DFT results

Formula & Symmetry & Case & Method & Remark & Result & observed \\
\hline
hexagonal Ti$_{2}$ScN & P6$_{3}$/mmc & - & r2SCAN & doubtful: it includes the strain energy of another functional's geometry & formation energy -0.95 eV/atom & - \\
LuSb2O4Cl & P4/mmm & - & r2SCAN & without LO-TO splitting & highest zone-center phonon 574 cm-1 & - \\
tetragonal Mg$_{2}$SnS$_{2}$Te & I4/mmm & - & PBEsol & - & volume 23.1 Å³/atom & - \\
monoclinic FeP$_{2}$S$_{4}$ & C2/m & - & PBEsol & without LO-TO splitting & highest zone-center phonon 458 cm-1 & - \\
FeNiSe & P-3m1 & - & r2SCAN+rVV10 & - & density of states within about 0.2 eV of the Fermi level 0.571 states/eV per atom; spin polarisation near the Fermi level 2.42 %; largest spin moment on one atom 2.950 μB & - \\
boron subarsenide (B$_{6}$As) & - & strained +2.25% in shear between [0001] and [11$\bar{2}$0] & PBEsol & - & calculated smallest direct gap 2.454 eV & B6As (R-3m): smallest direct gap = 3.46 eV (film, room-temperature spectroscopic ellipsometry) \\
orthorhombic iron tetraboride & - & (001) plane strained biaxially by -3% & M11-L & - & density of states within about 0.2 eV of the Fermi level 0.283 states/eV per atom & - \\
monoclinic NbCrW$_{4}$CN$_{5}$ & Pm & - & MACE-MPA-0 (machine-learned potential) & - & volume 9.9 Å³/atom & - \\